Computed values

rVV10 predicts that GeS (F4̄3m, No. 216) has a density of states within about 0.4 eV of the Fermi energy of 0.189 states/eV per atom and a relative energy (rocksalt phase = 0) of 268.0 meV/atom.
DFT (PBE) predicts that VFe2NiP2 (Pmc21) has a mean atomic volume of 11.8 A^3/atom.
DFT (PBE) gives WVO₄ (P4̄2₁m, No. 113) a mass per unit volume of 7.779 g/cc, a mean nearest-neighbour (NN) spacing of 1.932 Å, a length of lattice vector a of 4.751 Å, a lattice constant c of 5.652 Å and an average nearest-neighbor distance at the 6-coordinate V site of 1.984 Å.
DFT (PBE) gives HfTa (P4/mmm, No. 123) a density of states within about 0.2 eV of the Fermi energy of 1.389 states/eV per atom and an average band velocity magnitude at EF of 4.284 10⁵ m/s.
r2SCAN meta-GGA gives W4AlN5 (I4/m) (at 3 GPa) a calculated VBM–CBM gap of 0.00 eV.
AM05 predicts that Sc5VN6 (P-3m1) has a density of states within about 0.4 eV of the Fermi energy of 0.196 states/eV per atom.
SevenNet-l3i5 (machine-learned potential) predicts that VNiP (F-43m) has a mean atomic volume of 13.1 A^3/atom.
PBE+D3(BJ) predicts that WZrS₃Se (P3m1, No. 156) (ε_biax = +1.2% in the (0001) plane) (remark: doubtful) has a density of states within about 0.2 eV of the Fermi energy of 0.238 states/eV per atom.
rSCAN predicts that SrPbTi₂S₆ (P4/mmm, No. 123) (at 3 GPa) has a density of states within about 0.2 eV of the Fermi energy of 0.223 states/eV per atom.
GW (G0W0 from PBE) predicts that Ga₂AlSb₃ (I4̄m2, No. 119) (ε_biax = -3% in the (001) plane) has a calculated minimum direct band gap of 1.280 eV.
rigid-ion Morse (force field) gives tetragonal BaTiO3 (P4mm) an energy relative to the R3m phase of 0.00 meV/atom.
PET-MAD-S 1.6+D3(BJ) (machine-learned potential) predicts that Al₃V₃N₈ (R3̄m, No. 166) has a frequency of the lowest Γ-point optical mode (negative values denote imaginary frequencies) of -173.2 cm^-1.
When Pd (Fm-3m) is measured, the plasma energy is 6.5 eV (crystalline, Drude range up to 0.16 eV, damping 0.16 eV, optical). AM05 gives fcc Pd a density of states within about 0.2 eV of the Fermi energy of 2.112 states/eV per atom, an average band velocity magnitude at EF of 2.974 10⁵ m/s, a direction-averaged Drude plasma frequency of 7.455 eV and an orientationally averaged ρλ figure of merit of 4.130 10⁻¹⁶ Ω m².
PBE+U predicts that K₂LiV₃F₁₂ (R3̄m, No. 166) has a length of lattice vector a of 7.505 Å and a lattice constant c of 17.72 Å.
HSE06 hybrid DFT gives ordered Na₀.₂₅Li₀.₇₅H₂N (C2, No. 5) (at 4.5 GPa) a calculated VBM–CBM gap of 4.79 eV.
DFT (PBE) predicts that RuSi₂ (Fm3̄m, No. 225) has a density of states within about 0.2 eV of the Fermi energy of 0.733 states/eV per atom and an average band velocity magnitude at EF of 5.779 10⁵ m/s.
EAM (force field) gives CoCu (C2/m, No. 12) a bulk modulus B of 140 GPa.
r2SCAN+rVV10 gives Pb₂AlTaO₆ (Fm3̄m, No. 225) a bulk modulus B of 197 GPa.
DFT (PBEsol) predicts that baddeleyite (ZrO₂) (ε_biax = +3% in the (001) plane) has a maximum first-shell bond length around zirconium of 2.317 Å and an ε⊥ (normal to the (001) plane) of -2.528 %.
DFT (PBE) gives ordered InSe₀.₅S₀.₅ (Pmn2₁, No. 31) (at 6 GPa) (remark: doubtful: the gap is so narrow that the bands may be crossed or inverted) a calculated VBM–CBM gap of 0.05 eV.
r2SCAN meta-GGA predicts that LiPd2Sn (Fm-3m) (remark: doubtful: it includes the strain energy of another functional's geometry) has an E_f of -0.63 eV/atom.
DFT (PBE) predicts that δ-TiN (-2% axial strain in the [001] direction) has a density of states within about 0.2 eV of the Fermi energy of 0.417 states/eV per atom, an average band velocity magnitude at EF of 7.111 10⁵ m/s, a strain energy per atom of 6.797 meV/atom and an axial stress under uniaxial loading (tensile positive) of -11.52 GPa.
DFT (PBEsol) predicts that ScTlSe₂ (R3̄m, No. 166) (under uniaxial strain of -3.6% in the [0001] direction, other dimensions fixed) has a strain energy per atom of 10.14 meV/atom and an axial stress under uniaxial loading (tensile positive) of -3.637 GPa.
In the lab, unstrained MnSe (P63mc) shows a volume of 24.70 Å³/atom (diffraction). r2SCAN meta-GGA predicts that MnSe (R-3m) (+2% biaxial strain in the (11-20) plane) has a mean atomic volume of 20.5 A^3/atom.
vdW-DF-cx predicts that AuAlMn3O8 (Cm) has an E_f of -1.80 eV/atom.
PET-OMat-S (machine-learned potential) predicts that Be₂TaVC₂ (P6̄m2, No. 187) (ε_biax = +0.75% in the (101̄0) plane) has a mean atomic volume of 8.8 A^3/atom.
DFT (PBEsol) gives LiOH (R3m) (-4.5% uniaxial strain along [0001], other dimensions held) a mean nearest-neighbour (NN) spacing of 1.287 Å.
RPBE gives VPd3 (Pm-3m) (remark: not the ground state) a calculated VBM–CBM gap of 0.00 eV.
r2SCAN meta-GGA gives Sr₂PbSnO₆ (Fm3̄m, No. 225) (same cell size and shape as Sr₂TiSnO₆) a mean nearest-neighbour (NN) spacing of 2.138 Å and an average nearest-neighbor distance at the 6-coordinate Pb site of 2.034 Å.
DFT-LDA gives TiVO₄ (Cmmm, No. 65) an electron spin polarization in an energy window around EF of 94.65 % and a maximum local spin moment of 0.872 μB.
DFT (PBE) predicts that ordered W₀.₃₇₅Mo₀.₆₂₅N (Cm, No. 8) (ε_biax = +3% in the (001) plane) has a length of lattice vector a of 10.25 Å, a unit cell dimension b of 5.920 Å, a lattice constant c of 5.586 Å, a mass per unit volume of 11.21 g/cc, a mean nearest-neighbour (NN) spacing of 2.168 Å and a shortest center-to-vertex distance in the W coordination polyhedron of 2.139 Å.
WC gives ordered Hf₀.₂₅Ti₀.₇₅O₂ (C2/m, No. 12) (+1.5% axial strain in the [001] direction) a directional harmonic mean hole mass ⟨1/mh*⟩⁻¹ of 3.111 m₀.